Computed values

VW3N5 in Cm, no. 8, lattice fixed to that of Nb3VN5; LDA; magnetic moment per atom: 0.14 μ_B/atom
UAsTe in P4/nmm, no. 129, +1.5% biaxial strain parallel to (001); LDA; magnetic moment per atom: 0.70 μ_B/atom [expt.: unstrained UAsTe (I4/mmm): saturation moment per atom = 0.43 μB (magnetization)]